First-principles data

1. Li-Mg-Pd-Al compound LiMgPd₂Al₂ (P3̄m1): DFT (r2SCAN) shear modulus of elasticity 61 GPa, elastic modulus (E) 154 GPa
2. Ca₂PF (Pmmn): DFT (r2SCAN) net spin moment 0.00 μB per atom
3. Sc-Ti-Ni-Sn compound ScTiNi₂Sn₂ (R3m): DFT (r2SCAN) net spin moment 0.00 μB per atom
4. HgCd4Se5 (R3m): the study of doping limits (r²SCAN, against HSE06's band edges) n-type doping limit below the conduction band minimum -0.64 eV, E_pin(p-type) − E_VBM 0.00 eV
5. titanium niobium thallium carbide (Ti₃NbTl₂C₂) (P3m1): r²SCAN+rVV10 K_0 145 GPa
6. magnesium zinc telluride (Mg₂ZnTe₃) (Cc): G0W0 from r²SCAN computed E_g (G0W0) 3.47 eV
7. silver indium iodide (AgIn₂I₃) (Pnma), (1 0 0) surface: r²SCAN+rVV10 E_surf 0.25 J/m^2
8. bismuth niobate (P1̄): hybrid DFT (HSE06) computed direct gap E_g^dir 3.97 eV, density 7.34 g/cm^3, decomposition energy (negative if stable) 10 meV/atom [measured: band gap 3.36 eV (powder, diffuse reflectance); BiNbO4 (phase not stated): density 7.297 g/cm³ (from XRD lattice parameters)]
9. Lu-Pt compound Lu₃Pt₄ (R3̄): r²SCAN+rVV10 ΔH_f -1.31 eV atom⁻¹
10. CrGa2 (P4/mmm), (100) surface: DFT (r2SCAN) work function φ 4.54 eV
11. monoclinic Nb6C5 (C2/m): DFT (r2SCAN) density 7.62 g/cm^3, decomposition energy (negative if stable) -66 meV/atom, cohesive energy 7.66 eV atom⁻¹, D(E_F) 0.36 per eV per atom
12. NbON (I41md), neutral Nb vacancy: DFT (r2SCAN) net magnetic moment of the vacancy supercell relative to the pristine supercell 0.00 μ_B
13. thulium zirconium oxide (Tm₄Zr₃O₁₂) (P1̄): DFT (r2SCAN) (remark: 4f moments left out) net spin moment 0.00 μB per atom
14. Ca2LaIr (Cmcm): r²SCAN+rVV10 K_0 31 GPa
15. Ca2In3Sn3 (Pmmm): DFT (r2SCAN) V/N 26.2 Å3/atom
16. calcium lead iodide (Ca₂PbI₆) (R3̄m): r²SCAN+rVV10 ΔH_f -1.48 eV atom⁻¹
17. Li3Cu2Zn4 (P-3m1): r²SCAN+rVV10 elongation ratio of the Wulff shape 1, Wulff shape flatness 1.22, fractional area of the dominant set of symmetry-equivalent faces on the Wulff polyhedron 23 %, mean surface energy of the equilibrium morphology 1.172 J/m^2, energy of formation for a particle 5 nanometres in size -0.040 eV atom⁻¹, sphericity Ψ of the equilibrium particle shape 0.95
18. K₃YSi₂O₇ (P6₃/mcm): DFT (r2SCAN) shear modulus of elasticity 50 GPa, elastic modulus (E) 128 GPa
19. zirconium titanium silicide (Zr₃Ti₂Si₃) (P6₃/mcm), (101̄1) surface: DFT (PBEsol) E_surf 2.35 J/m^2
20. Lu₁₅InO₁₆Se₈ (Cm): r²SCANh net spin moment 0.00 μB per atom
21. collinsite (Ca₂Mg(PO₄)₂·2H₂O): DFT (r2SCAN) net spin moment 0.00 μB per atom
22. Ti3P-type Ta₃Si: DFT (r2SCAN) shear modulus of elasticity 96 GPa, elastic modulus (E) 251 GPa
23. rhodium boride (Rh₁₈B₁₁) (P1): DFT (r2SCAN) ΔH_f -0.33 eV atom⁻¹
24. Tl₂(IO₃)₃ (P1̄): DFT (r2SCAN) STH level depth 1.87 eV, self-trapping energy of the hole polaron 0.833 eV